- cubic NaMgAs in F4̄3m: r2SCAN volume per atom 22.7 A^3/atom; vs lab value: NaMgAs (P4/nmm): volume = 23.18 Å³/atom (diffraction)
- NaSe in Immm: BLYP volume per atom 27.4 A^3/atom
- B2NAs in R3m: GFN1-xTB (tight binding) volume per atom 9.6 A^3/atom
- HfPtPdCu in I-4m2, +2.4% biaxial strain in the (001) plane: HSE06 volume per atom 15.8 A^3/atom
- Nb2W3Al in R-3m: r²SCAN+SOC volume per atom 16.9 A^3/atom
- tetragonal Cs₂SnCl₂I₂ in I4/mmm, +1.6% biaxial strain in the (100) plane: r2SCAN volume per atom 44.1 A^3/atom
- orthorhombic LiAl₃ in Cmmm: PBEsol+D3(BJ) volume per atom 15.4 A^3/atom
- vulcanite CuTe: r²SCAN+D3(BJ) volume per atom 22.4 A^3/atom; vs lab value: volume = 22.45 Å³/atom (diffraction)
- tetragonal Nb₂RuNi in P4/mmm: HISS volume per atom 14.6 A^3/atom
- orthorhombic ordered MgZn₀.₅Cd₀.₅PtO₄ in Imm2, -0.5% uniaxial strain along [010]: PBEsol volume per atom 11.5 A^3/atom
- tetragonal YZrInGa in P4mm: TPSS volume per atom 21.8 A^3/atom
- trigonal SbGa₂Al₃As₆ in P3m1: r²SCAN+SOC volume per atom 24.5 A^3/atom